First-principles data

| Compound | Symmetry | System | Theory | Remark | Result | experimental value |
|---|---|---|---|---|---|---|
| InGa3Al2P6 | Cm | +2.4% biaxial strain in the (100) plane | DFT (PBE) | - | distance from Al to its farthest first-shell neighbor 2.451 Å; relative change in the (100) interplanar spacing -1.080 % | - |
| Ba3Pb3P4S16 | C2/m | - | DFT (PBE) | - | me* 0.60 m0 | - |
| zinc blende aluminum arsenide | F4̄3m, no. 216 | P = 4 GPa | PBE+D3(BJ) | - | static dielectric constant 10.9 | AlAs (zincblende, F-43m) at ambient pressure: static permittivity 10.06 |
| bcc tin | Im3̄m, no. 229 | P = 0.5 GPa | SCAN | - | electronic DOS g(EF) 0.567 states/eV per atom; average band velocity magnitude at EF 15.37 10⁵ m/s | - |
| Li6MgI8 | Fm-3m | - | WC | doubtful: it includes the strain energy of another functional's geometry | ΔEf -1.37 eV atom⁻¹ | - |
| CoPd | R3̄m, no. 166 | - | MEAM (force field) | - | E − E(P3m1) -53.60 meV/atom | - |
| ZrPtSe₄ | P2/m, no. 10 | applied [001]–[010] shear of +1.12% | PBE+D3(BJ) | - | mean nearest-neighbor separation 2.583 Å; shortest Zr–neighbor distance in the first coordination shell 2.663 Å; distance from Zr to its farthest first-shell neighbor 2.687 Å | - |
| Co₃NiSi₈ | Pm3̄m, no. 221 | +2.4% strain applied along the [001] axis | GFN1-xTB (tight binding) | - | volume 13.9 Å^3/atom | - |
| WTaC₂ | R3̄m, no. 166 | - | DFT (PBE) | - | ΔEf -0.23 eV atom⁻¹ | - |
| Fe₂Pt₃Ni₃ | Pmmm, no. 47 | - | EAM (force field) | - | incompressibility 194 GPa | - |
| TaVN₂ | P6̄, no. 174 | - | DFT (PBEsol) | - | ΔEf -1.23 eV atom⁻¹ | - |
| MnNiS2 | Fd-3m | - | rVV10 | doubtful | DOS near EF (about ±0.4 eV) 0.582 states/eV per atom; spin polarization near EF 4.80 %; maximum local spin moment 3.413 μB | - |
| PbGa₂O₄ | Cc, no. 9 | under biaxial strain of -1.5% in the (001) plane | DFT (LDA) | doubtful | reciprocal of the direction-averaged inverse hole effective mass 2.044 m0 | - |
| cerium hexaboride (CeB₆) | Pm3̄m, no. 221 | - | DFT (r2SCAN) | - | volume 10.0 Å^3/atom | volume 10.16 Å³/atom (338 K, diffraction) |
| In₄GaP₃As₂ | R3m, no. 160 | under biaxial strain of -1.2% in the (0001) plane | PET-MAD-S 1.6 (machine-learned potential) | - | volume 25.2 Å^3/atom | - |
| Ba₂ZrRuO₆ | Fm3̄m, no. 225 | - | SevenNet-0 (machine-learned potential) | - | volume 14.3 Å^3/atom | - |